marcasite-type osmium diphosphide | r²SCANh | atomic volume 14.6 A^3/atom [experiment: volume 14.45 Å³/atom (120 K, diffraction)]
hexagonal intermetallic CeNi2Al3 (#191) | HSE06+D3 | ΔHf -0.68 eV/atom
gamma-InSe (R3m) | r²SCAN+D4 | length of lattice vector a 4.029 Å | c lattice constant 25.462 Å [experiment: a = 4 Å (rhombohedral, X-ray diffraction)]
B1 barium monoselenide | RPBE | νTO(Γ) 90.9 cm-1 [experiment: zone-centre TO phonon 100 cm⁻¹]
rock-salt rubidium chloride (#225), r2SCAN+rVV10 optimized structure | HSE06 with spin-orbit coupling | calculated minimum direct band gap 6.30 eV [experiment: band gap 8.5 eV]
fluorite-type cobalt disilicide, r2SCAN-optimized structure | RPA | cohesion energy 4.70 eV/atom [experiment: cohesive energy 341.1 kcal/mol, or 4.931 eV per atom (latent heat of sublimation)]
double perovskite strontium yttrium niobate | PBE+D3 (remark: of the electrons alone, at long wavelengths) | real part of the refractive index 2.14 | birefringence magnitude 0.0124
CaWO4 (I41/a) | revTPSS | B0 78 GPa [experiment: bulk modulus 80.54 GPa (tetragonal, 293 K, Hill average of measured adiabatic single-crystal elastic constants)]
EuRu4Sb12 (Im-3) | r²SCAN+rVV10 | μ_spin(Eu) 6.86 μB
pyrite-type NiS2 (Pa-3) | r²SCAN+D4 | atomic volume 15.2 A^3/atom [experiment: volume 15.24 Å³/atom (135 K, diffraction)]
C15 NbCr2 (Fd-3m) | LAK | atomic volume 15.7 A^3/atom [experiment: volume 14.13 Å³/atom (diffraction)]
orthorhombic zinc germanium dinitride (#33) | revPBE | calculated minimum direct band gap 1.59 eV [experiment: band gap 3.2 eV]